DFT results

At the DFT (PBE) level, a neutral Co-on-Ni antisite in CoNiSi4 [P4/mmm] (24-atom cell) shows an electronic density of states near the Fermi level (within about 0.4 eV) of 0.225 states/eV per atom.

At the DFT (PBE) level, a neutral vacancy on the aluminum sublattice (5-fold site) in GaAlGeO$_{5}$ [Pc, #7] (32-atom simulation cell) shows a theoretical maximum gap around the Fermi energy of 2.222 eV and a theoretical ε(lowest unoccupied) − ε(highest occupied) of 0.080 eV.

According to DFT (LDA), Hf3TiSi2C6 [P31m] (remark: doubtful: the cell and its end members may not have kept one structure) has a mixing energy relative to HfSiC$_{2}$ and HfTiC$_{2}$ in the P3m1 structure of 56.09 meV/atom.

At the HSE06@PBE level, an isolated sheet of Ge$_{2}$SiP$_{3}$ [Cm, #8] (1L) shows an electron affinity (EA) of 3.56 eV.

According to DFT (PBE), Zr$_{3}$VO$_{8}$ [Immm, #71] has a lattice constant a of 6.356 angstrom, a b of 6.818 angstrom, a lattice parameter c of 6.819 angstrom, a calculated density of 5.086 g/cm³, an average distance from each atom to its closest neighbor of 2.014 angstrom and a separation of the closest pair of atoms of 1.950 angstrom.

According to MACE-MPA-0+D3(BJ) (machine-learned potential), ordered Mg$_{0.75}$Zn$_{0.25}$O [Pm$\bar{3}$m, #221] has a maximum zone-centre vibrational frequency of the computational cell of 501.7 1/cm and a mixing energy relative to MgO and ZnO in the Fm$\bar{3}$m structure of -5.294 meV/atom.

At the DFT (PBE) level, a neutral Si vacancy (next to 5 Si and 5 W) in NbW2Si6 [C2/m] (27-atom cell) shows a mean radial displacement of the defect's first coordination shell (positive outward) of -0.022 angstrom and a largest atomic shift in the host crystal of 0.123 angstrom.

According to WC, a neutral gallium antisite on the aluminum site (site 2 of 3) in ordered Ga$_{0.5}$Al$_{1.5}$O$_{3}$ [R3, #146] (40-atom supercell, elemental reference states) (remark: doubtful: it includes the strain energy of another functional's geometry) has an E$_{f}$ of 3.12 eV.

At the DFT (r2SCAN) level, ZrTi3O8 [I-42m] shows a formation energy per atom of -3.35 eV per atom.

At the PW91 level, NaHFCl [R3m, #160] (remark: doubtful: it includes the strain energy of another functional's geometry) shows a formation energy per atom of -1.73 eV per atom.

At the r2SCAN+D3(BJ)-ATM level, the (100) surface of ThGaSi [I-4m2] (6.2 Å film) shows an electronic density of states near the Fermi level (within about 0.2 eV) of 0.538 states/eV per atom.

According to HSE06@PBE, InGa$_{3}$Al$_{4}$N$_{8}$ [Pm, #6] has a theoretical maximum gap around the Fermi energy of 3.463 eV and a theoretical ε(lowest unoccupied) − ε(highest occupied) of 3.463 eV.

At the DFT (PBE) level, an isolated sheet of WSTe [P$\bar{3}$m1, #164] (2L) shows a valence band maximum below the vacuum level of 3.54 eV.

At the DFT (r2SCAN) level, a neutral gallium antisite on the yttrium site in YIn$_{2}$GaN$_{4}$ [Cm, #8] (32-atom simulation cell) shows a mean radial displacement of the defect's first coordination shell (positive outward) of -0.214 angstrom and a largest atomic shift in the host crystal of 0.239 angstrom.

At the PBE+D3(BJ) level, the (10-10) surface of wurtzite AlP [P63mc] (10.0 Å film) shows a valence band maximum below the vacuum level of 5.70 eV.

At the PBE0@PBE level, Y$_{2}$TaNbO$_{8}$ [P1, #1] shows a theoretical bandgap of 5.42 eV.

At the r2SCAN+rVV10 level, Zr$_{2}$Pt$_{3}$S$_{3}$Se$_{7}$ [P3m1, #156] shows an electronic density of states near the Fermi level (within about 0.4 eV) of 0.113 states/eV per atom.

According to AM05, Fe$_{2}$AlB$_{2}$ MAB phase has an electronic density of states near the Fermi level (within about 0.4 eV) of 0.533 states/eV per atom, a spin polarisation near the Fermi level of -8.57 % and a maximum local spin moment of 1.179 Bohr magnetons. Measurements on it find an ordered moment of 1.22 μB (for Fe, 5 K, SQUID saturation magnetization per Fe atom).

At the DFT (PBE) level, zinc-blende GaP [F-43m] shows a theoretical bandgap of 1.61 eV. When it is measured, the band gap is 2.24 eV (sphalerite, 298 K).

According to PET-OMat-S+D3(BJ) (machine-learned potential), an isolated sheet of InTe [R3m, #160] (3L) has a cleavage energy E$_{cl}$ of 0.32 J/m2.

According to HSE06@PBE, the (100) surface of YTaO$_{4}$ [P2$_{1}$, #4] (15.3 Å thick film) has an electron affinity (EA) of 3.20 eV.

According to MACE-MPA-0 (machine-learned potential), ordered AlP$_{0.5}$As$_{0.5}$ [Pmn2$_{1}$, #31] has a cell volume per atom of 21.9 Å3/atom.

At the DFT (PBE) level, Mg$_{2}$HgZnTe$_{4}$ [C2, #5] shows a cell volume per atom of 33.7 Å3/atom.

At the MACE-MPA-0+D3(BJ) (machine-learned potential) level, Mg$_{2}$Ge$_{3}$O$_{8}$ [C2/m, #12] shows a B$_{0}$ of 142 GPa.

At the DFT (PBE) level, FePt$_{4}$Ni$_{3}$ [P$\bar{4}$m2, #115] shows an electronic density of states near the Fermi level (within about 0.4 eV) of 1.089 states/eV per atom, a spin polarisation near the Fermi level of -31.42 % and a maximum local spin moment of 3.028 Bohr magnetons.

At the r2SCAN+rVV10 level, an isolated sheet of poitevinite (H$_{2}$CuSO$_{5}$) (2L) shows a net magnetization of 0.11 μ_B/atom.

At the DFT (LDA) level, a (110) surface slab of TiSnS$_{4}$ (ca. 8 Å thick, in the ordered crystal's own setting, outermost S sites occupied by Se) shows a valence band maximum below the vacuum level of 6.27 eV.

At the DFT (PBE) level, ZrTa$_{2}$C$_{3}$ [Immm, #71] shows a formation energy per atom of -0.76 eV per atom.

At the DFT (LDA) level, a neutral Hf vacancy in HfSTe [P3m1] (27-atom cell) shows an electronic density of states near the Fermi level (within about 0.4 eV) of 0.283 states/eV per atom.

According to PET-MAD-S 1.6 (machine-learned potential), a neutral B vacancy in AlB2-type ZrB2 [P6/mmm] (24-atom cell, B-rich) has an E$_{f}$ of 2.74 eV.

At the DFT (PBEsol) level, the (10$\bar{1}$0) surface of wurtzite ZnTe [P6$_{3}$mc, #186] (7.4 Å thick film) shows a surface energy of 0.29 J/m2. When ZnTe (F-43m) is measured, the surface energy is 0.56 J/m² ((110) face, fracture energy, fracture experiments).

According to PET-MAD-S 1.6+D3(BJ) (machine-learned potential), the (110) surface of chalcopyrite AgGaS2 [I-42d] (8.2 Å film) has a surface energy of 0.61 J/m2.